Formula & Symmetry & System & Functional & Remark & Result & measured \\
\hline
monoclinic Co$_{3}$AgCu$_{4}$ & Cm, monoclinic & +1.12% shear, axes [100] and [010] & EAM (force field) & - & E$_{strain}$ 0.152 meV/atom; τ$_{shear}$ 0.349 GPa & - \\
tetragonal Nb$_{3}$W$_{4}$Mo & I4/mmm, tetragonal & pressurized to 5 GPa & PET-OMAD-S (machine-learned potential) & - & average volume per atom 15.9 Å³ per atom & - \\
tetragonal YGa$_{3}$ & I4/mmm, tetragonal & - & DFT-PBEsol & - & formation enthalpy -0.52 eV/atom & - \\
C6H3F3 & C2/c & - & r2SCAN+D3(BJ)+SOC & - & average volume per atom 10.7 Å³ per atom & volume 11.65 Å³/atom (233 K, diffraction) \\
trigonal Ba$_{2}$NiAg$_{3}$Si$_{2}$ & P3m1, trigonal & pressurized to 6 GPa & HSEsol+SOC & - & average volume per atom 21.3 Å³ per atom & - \\
Mn5Ge & R32 & - & MACE-MPA-0 (machine-learned potential) & not the ground state & formation enthalpy -0.06 eV/atom & - \\
triclinic Cu$_{4}$ZnCdSi$_{2}$S$_{4}$Se$_{4}$ & P1, triclinic & - & r2SCAN+D3(BJ) & - & theoretical direct gap E$_{g}$,dir 1.128 eV & - \\
orthorhombic VTe$_{3}$ & Cmcm, orthorhombic & - & DFT (LDA) & doubtful: it includes the strain energy of another functional's geometry & formation enthalpy -0.23 eV/atom & - \\
tetragonal La$_{2}$CuIrAs$_{2}$O$_{2}$ & P$\bar{4}$m2, tetragonal & -4.5% (001) biaxial strain & DFT-r2SCAN & - & theoretical energy band gap 0.00 eV & - \\
cubic LiZrRhSn & F$\bar{4}$3m, cubic & - & DFT-r2SCAN & - & theoretical energy band gap 1.45 eV & - \\
orthorhombic Si$_{2}$CGe & Pmc2$_{1}$, orthorhombic & -1% (100) biaxial strain & DFT-r2SCAN & - & theoretical energy band gap 0.00 eV & - \\
tetragonal perovskite BaTiO$_{3}$ & - & uniaxially strained by +2.4% along [110] & DFT-HSE06 & - & theoretical energy band gap 3.08 eV & unstrained BaTiO3 (tetragonal, P4mm): band gap 3.3 eV \\
trigonal Ga$_{3}$AlSe$_{3}$S & P3m1, trigonal & -1.5% (0001) biaxial strain & r2SCAN+D3(BJ) & - & E$_{strain}$ 4.727 meV/atom; mean in-plane stress σ$_{∥}$ (positive = tensile) -2.089 GPa & - \\
hexagonal CaZnOTe & P6$_{3}$mc, hexagonal & keeping the SrZnOTe lattice & DD-r2SCANH & - & theoretical direct gap E$_{g}$,dir 2.950 eV & - \\
trigonal In$_{2}$Al$_{4}$P$_{3}$Sb$_{3}$ & P3m1, trigonal & - & HSE12 & - & theoretical direct gap E$_{g}$,dir 0.496 eV & - \\
tetragonal Sn$_{8}$GePb$_{7}$ & P$\bar{4}$, tetragonal & - & DFT-PBEsol & - & average DOS within approximately ±0.4 eV of the Fermi level 0.206 states/eV per atom & - \\
tetragonal La$_{5}$As$_{4}$P & I4/mmm, tetragonal & - & PET-OMat-S (machine-learned potential) & - & elastic constant C$_{44}$ 25.77 GPa; isotropic Poisson ratio (VRH) 0.259; longitudinal sound velocity v$_{l}$ (polycrystalline) 4.416 km s⁻¹; speed of sound (shear waves, polycrystal) 2.518 km s⁻¹; Debye temperature derived from elastic moduli 270.2 K & - \\
HfZr7Si8 & Cm & - & TM & doubtful: it includes the strain energy of another functional's geometry & formation enthalpy -1.08 eV/atom & - \\
trigonal VSn$_{4}$S$_{8}$Se$_{2}$ & P3m1, trigonal & - & DFT (LDA) & - & net spin moment 0.07 μ_B/atom & - \\
trigonal CsLiZrF$_{6}$ & P312, trigonal & +3% biaxial strain parallel to (0001), zero out-of-plane strain & evGW0@r2SCAN & - & theoretical direct gap E$_{g}$,dir 11.08 eV & - \\
triclinic C$_{10}$H$_{10}$Cl$_{2}$HgN$_{6}$O$_{2}$ & P$\bar{1}$, triclinic & - & DFT (LDA) & doubtful: it includes the strain energy of another functional's geometry & formation enthalpy -0.34 eV/atom & - \\
rhombohedral V$_{3}$Mo$_{3}$Si$_{2}$ & R32, rhombohedral & - & DFT-HSE06 & - & average volume per atom 13.4 Å³ per atom & - \\
rhombohedral ScSiTe$_{3}$ & R$\bar{3}$, rhombohedral & - & rev-vdW-DF2 & - & electron band mass 0.72 m0 & - \\
monoclinic Na$_{4}$GaCl$_{5}$ & C2/m, monoclinic & +1% (001) biaxial strain & DFT-r2SCAN & - & average volume per atom 23.3 Å³ per atom & - \\
triclinic Li$_{2}$HSbS$_{4}$ & P1, triclinic & - & DFT (LDA) & doubtful: it includes the strain energy of another functional's geometry & formation enthalpy -0.63 eV/atom & - \\
NbAu2Co & P4/mmm & - & DFT-PBEsol & - & average volume per atom 15.5 Å³ per atom & - \\
orthorhombic RuSb & Pnma, orthorhombic & +2.4% (010) biaxial strain & DFT-PBEsol & - & average DOS within approximately ±0.2 eV of the Fermi level 0.861 states/eV per atom; E$_{strain}$ 5.371 meV/atom; mean in-plane stress σ$_{∥}$ (positive = tensile) 1.885 GPa & - \\
trigonal BaOsGeO$_{6}$ & P312, trigonal & - & SevenNet-l3i5 (machine-learned potential) & - & bulk elastic modulus 91 GPa & - \\
Rb2CaF2I2 & I4/mmm & - & DD-r2SCANH & - & theoretical energy band gap 6.77 eV & - \\
tetragonal Cu$_{2}$CdSnTe$_{4}$ & I$\bar{4}$, tetragonal & - & revPBE0 & - & theoretical energy band gap 1.14 eV & - \\
FeCo2Ni & I-4m2 & - & DFT-PBEsol & - & net spin moment 1.58 μ_B/atom & - \\
monoclinic SnGe$_{4}$Se$_{5}$ & C2/m, monoclinic & uniaxially strained by -1% along [100] & DFT-PBEsol & - & average volume per atom 22.3 Å³ per atom & - \\